Computed values

Task: estimate the DFT (r2SCAN) result for a monoclinic Cr3Rh7(111) slab [C2/m, no. 12].
Answer: work function φ 4.22 eV

Q: What does the bands' velocities (r2SCAN, with PBEsol's spin-orbit correction) give for Ac3Cu2Si4 [C2/m]?
A: The plasma energy ħω_p (r2SCAN) is 2.69 eV.

Task: estimate the hybrid DFT (HSE06) result for orthorhombic Cu2MgS3SeSi [Pmn21, no. 31].
Answer: V/N 19.8 Å^3/atom

Task: estimate the r2SCAN+rVV10 result for BaAu2GeS4 [I222].
Answer: V/N 24.6 Å^3/atom

Q: What does r2SCAN, for the best-conducting or the mean polarisation give for TmPtGe2 [Immm] (remark: above a zero of ε1 at 1.24 eV that is too damped to count)?
A: The lowest plasmon energy ħω_p (highest-conductivity or averaged polarization) is 16.95 eV.

Q: What does DFT (r2SCAN) give for a CuAu-ordered GaAs0.5P0.5(112) slab?
A: The γ_surf is 0.80 J/m².

Task: estimate the r2SCAN+rVV10 result for tetragonal N2SbTh2 [I4/mmm, no. 139].
Answer: V/N 22.6 Å^3/atom
Measurements on it find a volume of 22.25 Å³/atom (diffraction).

Q: What does r2SCAN+U give for KNiGaF6 [P312]?
A: The calculated band gap is 5.47 eV.

Q: What does anisotropic Eliashberg theory in r2SCAN give for monoclinic AsBeZr2 [P21/m, no. 11]?
A: The anisotropic Migdal–Eliashberg critical temperature Tc calculated with r²SCAN is 0.0 K.

Q: What does a thermal average over PBEsol's bands (fitted to HSE06's, with spin-orbit coupling) give for monoclinic As3Be2PSi2 [C2, no. 5]?
A: The hole conductivity effective mass (HSE06 bands) is 0.417 m0.

Q: What does DFT (r2SCAN) give for Y2PtGe [Amm2]?
A: The V/N is 22.7 Å^3/atom.

Q: What does DFT (r2SCAN) give for orthorhombic BeKO4P [Pna21, no. 33]?
A: The magnetic moment is 0.00 Bohr magnetons per atom.

Task: estimate the r2SCANh, of the electrons alone, at long wavelengths result for orthorhombic Cu2HgS4Si [Pmn21, no. 31].
Answer: Δn 0.127 and refractive index (RI) 2.661

Q: What does DFT (r2SCAN) give for hexagonal Ca2IrO4 [P-62m, no. 189]?
A: The visible light transmittance of a film 10 nm thick is 87 %, the Q_LSP (−ε′/ε″) at 633 nm is 0.00, the optical reflectivity at a wavelength of 633 nm is 15 %, the polarization contrast in reflectance at 633 nm is 3 points, the mean imaginary relative permittivity ε″ due to interband transitions in the 800–2500 nm range is 2.0 and the average 700–1350 nm optical absorption per particle volume for a small spherical nanoparticle in water is 2.61 μm² per μm³.

Task: estimate the MPB, on r2SCAN with the gap of G0W0 from r2SCAN result for rhombohedral Ba3O9Sc4 [R-3m, no. 166] (gap: G0W0).
Answer: shortest wavelength with anomalous dispersion in a waveguide 581 nm

Task: estimate the r2SCAN with the coupling to phonons result for hexagonal Ag3Pd2Sr [P6/mmm, no. 191].
Answer: Sommerfeld constant from r2SCAN with any spin-orbit coupling correction included 4.73 mJ/(mol K²)

Task: estimate the HSE06 with spin-orbit coupling result for monoclinic ordered GeSe0.5S0.5 [P21/m, no. 11].
Answer: calculated band gap 1.53 eV
Experimentally, GeSe0.5S0.5 (alloy, Pnma) has a band gap of 1.28 eV (optical absorption).

Task: estimate the DFT (r2SCAN) result for cubic O7Tb2V2 [Fd-3m, no. 227] (remark: 4f levels left out).
Answer: calculated band gap 0.00 eV

Q: What does DFT (r2SCAN) give for a trigonal BaCu2GeS4(10-13) slab [P3121, no. 152] (remark: may be polar)?
A: The γ_surf is 0.59 J/m².

Task: estimate the DFT (PBEsol) result for hexagonal Al3AuTa2 [P63/mmc, no. 194].
Answer: incompressibility 176 GPa

Q: What does the bands' velocities (r2SCAN, with PBEsol's spin-orbit correction) give for tetragonal Nb5Sb4 [I4/m, no. 87]?
A: The plasma frequency ωp (r²SCAN, with any spin-orbit correction) is 2.62 eV.

Task: estimate the a fit to the RPA's screening (on r2SCAN's bands) result for CdZn3S4 [P-43m].
Answer: inverse screening length μ 1.27 Å⁻¹

Q: What does DFT (r2SCAN) give for orthorhombic OZnZr3 [Cmcm, no. 63]?
A: The calculated density is 6.96 g/cm³, the decomposition energy (negative if stable) is -12 meV/atom, the energy of cohesion is 5.61 eV per atom and the DOS(EF) is 0.63 per eV per atom.

Task: estimate the DFT (r2SCAN) result for orthorhombic Ag4Bi2O5 [Pnna, no. 52].
Answer: Debye velocity vD 1.62 km/s, fastest elastic wave speed in any crystal direction 3.54 km/s, lowest elastic wave velocity along any direction 1.17 km/s, Zac (polycrystalline) 23.7 MRayl and Cahill minimum thermal conductivity κ_min at 300 K 0.48 W/(m K)

Task: estimate the DFT (r2SCAN) result for tetragonal ordered Ge0.5Si0.5O2 [I-4, no. 82].
Answer: phononic thermal conductivity κph parallel to the crystallographic a axis at 300 K from the BTE at the r2SCAN level 14.44 W/(m K), r2SCAN lattice thermal conductivity κL in the b direction at 300 K from the phonon Boltzmann equation 14.44 W/(m K), lattice thermal conductivity κL in the c direction at 300 K from the phonon BTE with the r2SCAN functional 9.41 W/(m K), mean free path above which phonons carry half of the heat at 300 K (Boltzmann transport, r²SCAN) 22.5 nm, isotope-pure κph at T = 300 K, averaged over directions (BTE, r2SCAN) 12.88 W/(m K) and four-phonon scattering fraction for heat-carrying modes at 300 K from the Boltzmann transport equation with r2SCAN 35.5 %

Q: What does r2SCAN+rVV10 give for hexagonal OSeSrZn [P63mc, no. 186]?
A: The formation energy is -2.02 eV per atom.

Q: What does DFT (PBEsol) give for a tetragonal Nb5O9Sr2(001) slab [P4/mmm, no. 123]?
A: The γ_surf is 1.08 J/m².

Q: What does r2SCAN+rVV10 give for orthorhombic Ca2P2Zn [Cmc21, no. 36]?
A: The calculated density is 3.18 g/cm³, the decomposition energy (negative if stable) is -62 meV/atom and the energy of cohesion is 3.81 eV per atom.

Q: What does AMSET without the carriers' screening of phonons (r2SCAN's bands fitted to HSE06's, with spin-orbit coupling) give for Ga4SnSe7 [Pc]?
A: The AMSET-calculated hole mobility μh at 900 K is 1 cm²/Vs, the maximum p-type power factor at 900 K from AMSET is 1.4 μW/(cm K²), the Seebeck coefficient calculated with AMSET at 900 K and a hole concentration of 10¹⁹ cm⁻³ is 536 μV/K, the peak p-type ZT at 900 K with an assumed lattice thermal conductivity is 0.12, the AMSET-calculated p-type mobility at 900 K along the axis with the second-highest mobility is 0.0 cm²/Vs and the polar optical phonon scattering rate of holes in the pure crystal at 900 K is 934.4 per ps.

Q: What does r2SCAN+rVV10 give for AgBi3S5 [C2/m]?
A: The magnetic moment is 0.00 Bohr magnetons per atom.

Q: What does DFT (r2SCAN) give for cubic PdSi [P213, no. 198]?
A: The calculated density is 7.88 g/cm³, the decomposition energy (negative if stable) is 214 meV/atom, the energy of cohesion is 4.68 eV per atom and the DOS(EF) is 0.21 per eV per atom.
Measurements on PdSi (MnP type, Pnma) find a density of 7.76 g/cm³.

Q: What does DFT (r2SCAN) give for Rb2NiF6 [Fm-3m]?
A: The modulus of rigidity (G) is 10 GPa and the Young's modulus (Y) is 27 GPa.